Simulation summary

compound, symmetry, system, method, result, lab value
GaAlSe5, "I-4, tetragonal", -, r2SCAN+D3(BJ)-ATM, static relative permittivity 22.5, -
MoZnO4, "I4_1/a, tetragonal", under an applied pressure of 8 GPa, B1WC, average volume per atom 10.1 Å^3/atom, MoZnO4 (P-1) at ambient pressure: volume 14.27 Å³/atom (diffraction)